Calculated properties

At the HSE06 level, Br6ReTl2 [C2/m, #12] (remark: not the ground state) shows a calculated largest spacing between adjacent energy levels near the Fermi level of 2.051 eV, a calculated electronic gap between occupied and empty levels of 2.051 eV and a maximum spin magnetic moment on a single atom of 2.221 Bohr magnetons.
According to MS1, a neutral S-on-Ag antisite defect (S_Ag) in Ag2S6Sc2Sn [C2/m, #12] (cell size N_atoms = 33) has a calculated largest spacing between adjacent energy levels near the Fermi level of 0.877 eV and a calculated electronic gap between occupied and empty levels of 0.000 eV.
According to PBEsol, Ge3SeSnTe3 [Pm, #6] has a calculated largest spacing between adjacent energy levels near the Fermi level of 0.301 eV and a calculated electronic gap between occupied and empty levels of 0.301 eV.
Measurements on AgInS2 (I-42d) find a band gap of 1.87 eV (300 K). According to HSE06, chalcopyrite AgInS2 has a calculated largest spacing between adjacent energy levels near the Fermi level of 1.517 eV and a calculated electronic gap between occupied and empty levels of 1.517 eV.
At the LDA level, a substitutional Pb impurity at the Au site (Pb_Au) in AuRbSe [Cmcm, #63] (substituted fraction x = 1/8) shows a calculated largest spacing between adjacent energy levels near the Fermi level of 0.933 eV and a calculated electronic gap between occupied and empty levels of 0.149 eV.
At the HSE06 level, MgCd2S3 [Immm] shows a calculated largest spacing between adjacent energy levels near the Fermi level of 1.655 eV and a calculated electronic gap between occupied and empty levels of 1.655 eV.
At the r2SCAN50 level, AsBiCd2O6 [Cmc21, #36] shows a calculated largest spacing between adjacent energy levels near the Fermi level of 6.614 eV and a calculated electronic gap between occupied and empty levels of 6.614 eV.
At the r2SCAN level, a neutral Mg vacancy defect (v_Mg) in HfIn2MgO6 [R3, #146] (cell size N_atoms = 40) shows a calculated largest spacing between adjacent energy levels near the Fermi level of 2.824 eV and a calculated electronic gap between occupied and empty levels of 0.185 eV.
Experimentally, undoped S3Zr (monoclinic, P21/m) has an optical gap of 2.17 eV (single crystal, optical transmission). At the HSE06+D3(BJ) level, a substitutional La impurity at the Zr site (La_Zr) in S3Zr [P21/m, #11] (substituted fraction x = 1/8) shows a calculated largest spacing between adjacent energy levels near the Fermi level of 1.417 eV, a calculated electronic gap between occupied and empty levels of 0.273 eV, a total spin magnetic moment of the cell of 1 Bohr magnetons and a maximum spin magnetic moment on a single atom of 0.094 Bohr magnetons.
At the TM level, a neutral As-on-Sb antisite in Cs4Au2AsSb [Amm2] (32-atom cell) shows a calculated largest spacing between adjacent energy levels near the Fermi level of 0.991 eV and a calculated electronic gap between occupied and empty levels of 0.991 eV.
According to HSE06, F substituting for O (site 11 of 14) in La2Si2O7 [P1] (1 in 28) (remark: doubtful: the k-mesh, or the interpolation on it, may be too coarse) has a calculated largest spacing between adjacent energy levels near the Fermi level of 5.215 eV, a calculated electronic gap between occupied and empty levels of 0.000 eV, a total spin magnetic moment of the cell of 0.000 Bohr magnetons and a maximum spin magnetic moment on a single atom of 0.049 Bohr magnetons.
At the HISS level, a substitutional Br impurity at the I site (Br_I) (site 1 of 2) in I6KScTl2 [R3, #146] (substituted fraction x = 1/18) shows a calculated largest spacing between adjacent energy levels near the Fermi level of 3.765 eV and a calculated electronic gap between occupied and empty levels of 3.765 eV.